At the Boltzmann transport at a constant relaxation time (r2SCAN's bands fitted to HSE06's, with spin-orbit coupling) level, BiAc₂O₂ (Cmce, orthorhombic) (temperature: 300, bands: hse06, doping: 20) shows a Seebeck coefficient at 300 K and an electron concentration of 10²⁰ cm⁻³ in the constant relaxation time approximation of -207 uV/K, a conductivity effective mass at an electron concentration of 10²⁰ cm⁻³ and 300 K of 0.62 m0, a Fermi surface complexity factor at 300 K for an electron concentration of 10²⁰ cm⁻³ of 6.7, a maximum n-type power factor at 300 K (τ = 10 fs) of 20.6 μW/(cm K²), a best-axis power factor S²σ at optimal electron doping at 300 K for a relaxation time of 10 fs of 33.9 μW/(cm K²) and a best-to-worst-axis S²σ ratio at 300 K, at the electron concentration that maximises the best-axis S²σ of 18.7.

According to r2SCAN+U, Ti₂Bi₂O₇ (P4₁2₁2, tetragonal) (remark: with spin-orbit coupling) has a signed distance to the hull of all other phases (positive above) of 31 meV atom⁻¹.

According to r²SCAN, the (001) facet of BeFe₂TiSi₂ (C2/m, monoclinic) has a work function Φ of 4.38 eV.

According to r2SCAN+rVV10, Sb₈O₈BrCl₃F₄ (Pm, monoclinic) has a ρ of 4.40 g/cm^3, a signed distance to the hull of all other phases (positive above) of 49 meV atom⁻¹ and a cohesive energy (E_coh) of 3.82 eV per atom.

According to r²SCAN, Au₆ScLi (Fm3̄m, cubic) has a formation enthalpy of -0.43 eV per atom.

At the r2SCAN+rVV10 level, tolbachite (CuCl2) (C2/m) shows a volume per atom of 21.2 Å³ per atom. In the lab, CuCl2 (C2/m) shows a volume of 21.92 Å³/atom (diffraction).

According to r²SCAN, CrGa₅Mn₄Li₅Te₁₅ (Cm, monoclinic) (remark: the magnetic order is undecided) has a magnetization M of 0.13 Bohr magnetons per atom.

At the r²SCAN level, ScNi2CuBe2 (Cmmm) shows an electrical resistivity of a square nanowire 8 nm wide at 300 K (r2SCAN) of 14.9 μΩ cm.